* Sc5Si3 (P63/mcm): DFT-LDA lattice constant a 7.754 angstrom, c-axis length 5.689 angstrom [measured: a = 7.861, c = 5.812 Å (cell quoted from ICSD entry 23932)]
* beta-Bi2Mo2O9: RPBE maximum phonon frequency at Γ with the non-analytical term correction 917 cm-1
* OsO2 (P42/mnm): HSE lattice constant a 4.502 angstrom [measured: a = 4.51, c = 3.19 Å (tetragonal)]
* Cs2AgInCl6 double perovskite: BEEF-vdW lattice constant a 10.808 angstrom [measured: a = 10.481 Å (cubic double perovskite (elpasolite), powder XRD)]